* K2RuH6 (space group P-3m1): rSCAN conduction-band effective mass 0.89 m0
* orthorhombic Y$_{3}$Pd$_{3}$CdIn$_{2}$ (space group Amm2, #38): PET-OMat-S (machine-learned potential) lowest q = 0 optical phonon frequency ν$_{opt}$ (minus sign if imaginary) 72.47 1/cm
* orthorhombic BeSiN$_{2}$, -0.75% (001) biaxial strain: r2SCAN meta-GGA conduction-band effective mass 0.47 m0
* Zr4FeN2 (space group Cmcm), no spin: HSEsol calculated band gap E$_{g}$ 0.00 eV
* trigonal Mg$_{4}$PbSiO$_{8}$ (space group P3m1, #156): MACE-MPA-0+D3(BJ) (machine-learned potential) volume 11.7 Å3/atom
* Nb2Co3 (space group I4/mmm): RPA@r²SCAN (remark: doubtful: a missing or small moment may come from starting with too little spin, or none) ΔH$_{f}$ 0.00 eV atom⁻¹
* rhombohedral Mg$_{2}$Cd$_{3}$Se$_{3}$Te$_{2}$ (space group R3m, #160), -4.5% (10$\bar{1}$0) biaxial strain: TM calculated min. direct gap 0.417 eV
* rhombohedral Ba$_{2}$MgB$_{2}$O$_{6}$ (space group R$\bar{3}$m, #166): SOGGA volume 12.1 Å3/atom [experiment: volume = 12.38 Å³/atom (diffraction)]
* triclinic C$_{16}$H$_{11}$ClO (space group P1, #1), -1% (001) biaxial strain: r²SCAN+D3(BJ) longest Cl bond length in the first coordination shell 1.735 Å, out-of-plane strain ε$_{⊥}$ for the (001) orientation 0.916 %
* trigonal Zn$_{8}$S$_{5}$Se$_{2}$Te (space group P3m1, #156), +0.75% (0001) biaxial strain: Stillinger-Weber (force field) volume 22.0 Å3/atom
* orthorhombic Hg$_{3}$ZnS$_{4}$ (space group Amm2, #38), Ima2-ordered: HSE06 hybrid DFT ΔH$_{f}$ -0.38 eV atom⁻¹
* ZrSnSe$_{4}$, nanosheet: GGA-PBEsol work function Φ 5.88 eV